DFT results

- GaAl2N3 (P63mc), Zn substituting for Ga, 1 in 8: PBE a 3.154 angstrom, unit-cell parameter c 15.37 angstrom, average bond length at the dopant site (4 nearest neighbors) 2.014 angstrom, relative change in volume per atom 0.183 %
- rutile hafnium oxide, v_Hf^0, 24 atoms/cell: LDA (remark: doubtful: the moment doesn't fit the electron count, so bands are partly filled on this k-mesh) cell spin magnetic moment 3.659 Bohr magnetons, maximum spin magnetic moment on a single atom 0.563 Bohr magnetons
- ordered TiS1.5Se0.5 (P3m1): optB86b-vdW (remark: doubtful: the average over energy may be far from the value at the Fermi level itself, and can even change the other way) mean density of states in a window of roughly ±0.4 eV centred on EF 0.421 states/eV per atom
- lithium cobalt arsenide LiCoAs (P4/nmm), (100) slab, 5.6 Å thick film: PBE magnetic moment per atom 0.12 μB/atom
- SnGeSSe3 (P3m1), neutral Ge interstitial, 24-atom cell: revPBE+D3(BJ) computed HOMO-LUMO gap 0.000 eV
- I1 P1 Zn2 (P3m1): PET-OMAD-S (machine-learned potential) atomic volume 25.0 A^3/atom
- indium niobium carbide InNbC2 (P63mc), N_C (next to 3 In and 1 Nb), site fraction 1/16: PBEsol a 3.518 angstrom, unit-cell parameter c 11.29 angstrom, average bond length at the dopant site (4 nearest neighbors) 2.146 angstrom, relative change in volume per atom -0.566 %
- Bi1 S1 Sc1 Te2 (R3m): PBE+D3(BJ) a 4.046 angstrom, unit-cell parameter c 59.03 angstrom
- ordered Sn0.5Ge0.5S (Pmc21), 2D slab, 4L: LDA (remark: doubtful) CBM depth below vacuum 4.89 eV
- (11-20) ordered Sn0.5Ge0.25Si0.25 surface (R3m), H-capped slab of thickness 4.3 Å: PBE ionisation energy 5.00 eV
- H5As2PO10 (P-1): r2SCAN (remark: doubtful) harmonic mean of the directional hole effective masses 6.596 mₑ
- strontium zinc antimonide SrZn2Sb2 (P-3m1), Mg_Zn, site fraction 1/12: PBE substitution energy E_sub -0.62 eV
- ordered Mo0.5W0.5S2 (Cm): HSE06@PBE computed minimum direct band gap 2.143 eV; vs expt.: Mo0.5W0.5S2 (alloy, P63/mmc): smallest direct gap 1.85 eV (photoluminescence)
- CoPd intermetallic (R-3m): PBEsol a 2.637 angstrom, unit-cell parameter c 12.68 angstrom
- (010) M'-type yttrium tantalate surface, 16.6 Å thick film: r²SCAN+D3(BJ) ionisation energy 7.89 eV
- scandium aluminum nitride ScAl2N3 (Immm), H_i^0, relative to the pure elements, supercell of 30 atoms: LAK (remark: doubtful: it includes the strain energy of another functional's geometry) formation energy 2.93 eV
- tantalum tungsten molybdenum selenide TaWMo2Se8 (Pmm2): PBE+D3(BJ) a 3.317 angstrom, unit-cell edge length b 12.63 angstrom, unit-cell parameter c 5.754 angstrom
- HfVN2 (Pmmn), (001) surface, 5.1 Å film: r2SCAN surface formation energy 2.54 J m-2
- ZrTaIr2Si2 (Pmn21), neutral Si-on-Ir antisite (site 2 of 2), 24-atom cell, from the pure elements: PET-OMAD-S (machine-learned potential) formation energy 1.65 eV
- ordered SnS1.5Se0.5 (Pmc21), 2D slab, 2L: PBE0@PBE computed minimum direct band gap 2.371 eV
- Co2NiSi6 (P-3m1), (11-20) surface, 7.5 Å film: PBEsol mean density of states in a window of roughly ±0.2 eV centred on EF 0.526 states/eV per atom
- Co2Pd intermetallic (P-3m1), (11-20) slab, 6.4 Å thick film: PBE mean density of states in a window of roughly ±0.2 eV centred on EF 0.972 states/eV per atom, spin polarization near the Fermi level -62.52 %, maximum spin magnetic moment on a single atom 1.917 Bohr magnetons
- yttrium rhenium aluminum antimonide Y2Re2AlSb (Amm2), (010) slab, 8.4 Å thick film: PBEsol mean NN distance 2.673 angstrom, separation of the film's two opposite outermost atomic planes 6.720 angstrom, shortest interatomic distance d_min 2.371 angstrom
- AuCu4Al5 intermetallic (Cm): PET-OMat-S (machine-learned potential) lowest optical phonon frequency at Γ (imaginary shown as negative) 75.59 1/cm